Calculated properties

InGa3Se4 in P3m1 by PBE+D3(BJ) -> formation energy per atom -0.52 eV/atom
YTaO₄ in Pmn2₁ by r2SCAN -> formation energy per atom -3.35 eV/atom; vs observed: YTaO4 (M' monoclinic, P2/c): formation enthalpy = -2067 kJ/mol (powder, 298 K, oxide melt solution calorimetry with literature oxide enthalpies)
InBP₂ in P3m1 by LDA (remark: doubtful: it includes the strain energy of another functional's geometry) -> formation energy per atom 0.22 eV/atom
HfTaSiGe in Pmn2₁ by PBE -> formation energy per atom -0.29 eV/atom
Sc2CN in P4/mmm by r2SCAN+SOC (remark: doubtful: it includes the strain energy of another functional's geometry) -> formation energy per atom -1.22 eV/atom
vacancy-ordered double perovskite Rb2SnBr6 in Fm-3m by PBE+D3 -> formation energy per atom -1.52 eV/atom
Hf₂Zr₃MoN₆ in Cm by PET-OMat-S (machine-learned potential) -> formation energy per atom -1.52 eV/atom
NiIrCo in P3m1 by PBEsol (remark: doubtful) -> formation energy per atom 0.08 eV/atom